Computed values

According to HSE06, Gd2O2S (space group P-3m1) (on the lattice of Er2O2S) has a net magnetization of 2.80 μ_B/atom. At the rMS-RPBEl level, AlNiF6 (space group R-3) shows a net magnetization of 0.12 μ_B/atom. At the PBEsol+SOC level, MoMn2O6 (space group P-31m) (remark: doubtful) shows a net magnetization of 0.46 μ_B/atom. According to vdW-DF-cx, rhombohedral CrMo2TaO6 (space group R3) (remark: doubtful) has a net magnetization of 0.08 μ_B/atom. According to PBEsol, Co6Zn3Sn2Pb (space group Immm) has a net magnetization of 0.11 μ_B/atom. According to LDA, trigonal VSSe (space group P3m1) has a net magnetization of 0.20 μ_B/atom. According to PBEsol, CoS (space group P63/mmc) (on the lattice of TaS) has a net magnetization of 0.69 μ_B/atom. At the r2SCAN level, triclinic NiLaO4 (space group P-1) shows a net magnetization of 0.17 μ_B/atom. At the optPBE-vdW level, cubic InCoMn2 (space group F-43m) (-1.5% biaxial strain in the (111) plane, other dimensions held) (remark: not the ground state) shows a net magnetization of 1.93 μ_B/atom. In experiments on unstrained InCoMn2 (F-43m), the saturation moment per atom is 0.475 μB (polycrystal, 5 K, SQUID). At the r2SCAN level, hexagonal BiTiS2 (space group P-6m2) shows a net magnetization of 0.21 μ_B/atom. According to r2SCAN+rVV10, tetragonal FeNb5 (space group P4/mmm) (-0.8% biaxial strain in the (001) plane) has a net magnetization of 0.09 μ_B/atom. According to r2SCAN, gamma′-trinickel aluminide (space group Pm-3m) (+1.2% biaxial strain in the (110) plane) has a net magnetization of 0.22 μ_B/atom. In experiments on unstrained Ni3Al (Pm-3m), the saturation moment per atom is 0.0563 μB (magnetization measurement).